Simulation summary

Crystal  Space group  System  Functional  Result  experiment
α-cobaltous iodide  P-3m1, trigonal  at the r2SCAN+U+rVV10 geometry  G0W0 from r²SCAN+U  calculated band gap Eg 3.3 eV  -
CuFeS2  I-42d  -  rev-vdW-DF2  longitudinal sound velocity 4.94 km s⁻¹; shear sound velocity 2.23 km s⁻¹; Debye characteristic temperature 286 K  longitudinal speed of sound = 4.72 km/s (tetragonal chalcopyrite, ceramic, 300 K, ultrasonic 5 MHz transducer), transverse speed of sound = 2.536 km/s (tetragonal chalcopyrite, ceramic, 300 K, ultrasonic 5 MHz transducer), Debye temperature = 294 K (chalcopyrite)